Calculated properties

We ran r²SCAN+D3(BJ) on a 2D form of 24H-cadmium iodide (2 layers) and found that its electron affinity is 3.83 eV.

We ran HSEsol on a 2D form of titanium trichloride (TiCl₃) and found that its largest on-site spin moment is 0.889 Bohr magnetons.

When a 2D form of ordered W₀.₅Mo₀.₅O₃ (space group Pm) (2 layers) is calculated with rVV10, the calculated band gap Eg is 0.79 eV.

We ran HSEsol on In5GaP2As4 (space group P1) and found that its calculated largest Eg near the Fermi energy is 0.251 eV and its calculated HOMO-LUMO energy gap ΔEHL is 0.251 eV.

We ran DFT-PBEsol on the (11-20) surface of In2GaSbAs2 (space group P3m1) (6.5 Å film) and found that its ⟨dNN⟩ is 2.589 Å, its height difference between the highest and lowest nuclei in the film is 5.225 Å and its shortest interatomic distance is 2.469 Å.

When a neutral Ga-on-As antisite in Ga2NAs (space group P3m1) (36-atom cell, from the pure elements) is calculated with DFT-r2SCAN (remark: doubtful: it includes the strain energy of another functional's geometry), the defect formation energy is 1.01 eV.

Experiment gives the (001) surface of TiC (Fm-3m) a work function of 3.8 eV ((001) face, experiment quoted from Oshima et al.). When the (001) surface of rock-salt TiC (space group Fm-3m) (17.2 Å film) is calculated with BLYP, the WF is 4.27 eV.

We ran DFT (LDA) on Ge₂LaNi₂ (space group I4/mmm) and found that its average DOS within approximately ±0.4 eV of the Fermi level is 0.746 states/eV per atom.

We ran BLYP on a hafnium atom occupying a zirconium lattice site in V₂Zr (space group I4₁/amd) (under -1.2% of biaxial strain in the (001) plane, 1 in 8) (remark: doubtful: it includes the strain energy of another functional's geometry) and found that its ΔE_sub is -0.09 eV.

When the HfS₆Zr₂ (112̄0) surface (space group P3̄m1) (4.7 Å film) is calculated with DFT-PBE, the ionization energy is 4.89 eV.

We ran DFT-PBEsol on the (110) surface of Ge (space group Ia-3) (4.9 Å film, hydrogen-capped) and found that its electron affinity is 3.44 eV.

We ran DFT-PBE on a neutral As-on-P antisite (site 1 of 3) in a sheet of Si2AsP (36-atom cell) (remark: doubtful) and found that its ionization energy is 5.64 eV.

We ran DFT-PBE on the (010) surface of Pt5NiGe3Si (space group Amm2) (6.9 Å film) (remark: doubtful: it includes the strain energy of another functional's geometry) and found that its surface formation energy is 1.14 J/m².

We ran DFT (LDA) on the As₂MoNb (100) surface (space group Imm2) (6.7 Å film) and found that its WF is 4.57 eV.

We ran MACE-MPA-0+D3(BJ) (machine-learned potential) on a 2D form of ordered Mg₀.₅Zn₀.₅H₂O₂ (space group P2/m) (1 layer) and found that its cleaving energy is 0.41 J/m².

When the CuNiS₂Se₂ (110) surface (space group P2/m) (8.7 Å film) is calculated with DFT-PBEsol, the WF is 4.97 eV.